When Sc2Si2O7 (C2/m) is measured, the volume is 11.47 Å³/atom (diffraction). the RPA on the volume (on r2SCAN's orbitals) gives thortveitite (Sc2Si2O7) (C2/m) a volume by the RPA of 11.53 Å³ per atom.
the RPA on the volume (on PBEsol's orbitals) predicts that Na7O2Cl3 (I4/mmm, no. 139) has a volume by the RPA of 18.96 Å³ per atom.
Measurements on MgS (Fm-3m) find a volume of 17.61 Å³/atom (diffraction). the RPA on the volume (on r2SCAN's orbitals) gives rock-salt MgS (Fm-3m, no. 225) a volume by the RPA of 17.35 Å³ per atom.
In the lab, BaSe (Fm-3m) shows a volume of 35.94 Å³/atom (diffraction). the RPA on the volume (on r2SCAN's orbitals) predicts that rock-salt BaSe (Fm-3m, no. 225) has a volume by the RPA of 36.01 Å³ per atom.
the RPA on the volume (on r2SCAN's orbitals) gives Ag2MgSiS4 (I-42m) a volume by the RPA of 21.60 Å³ per atom.
the RPA on the volume (on r2SCAN's orbitals) gives Zn2TeS (Cm, no. 8) a volume by the RPA of 23.77 Å³ per atom.
the RPA on the volume (on r2SCAN's orbitals) gives cerium lead hydride (Ce2PbH2) (I4/mmm, no. 139) a volume by the RPA of 18.87 Å³ per atom.
the RPA on the volume (on r2SCAN's orbitals) predicts that lithium silver chloride (Li3AgCl4) (Pmn21, no. 31) has a volume by the RPA of 21.42 Å³ per atom.